DFT results

Q: What does r2SCAN+rVV10 give for ZnP2 (I4_122)?
A: The electron density-of-states effective mass is 0.41 m_0, the lightest principal electron mass is 0.12 m_0, the maximum directional electron effective mass is 0.77 m_0, the splitting between the lowest and next conduction bands at the conduction band minimum is 1.60 eV, the density of states effective mass of holes m_dh is 0.29 m_0 and the smallest principal effective mass of holes is 0.23 m_0.
Experimentally, ZnP2 (P21/c) has a hole mass of 4.27 m_e (along a, exciton reflectivity and transmission spectra).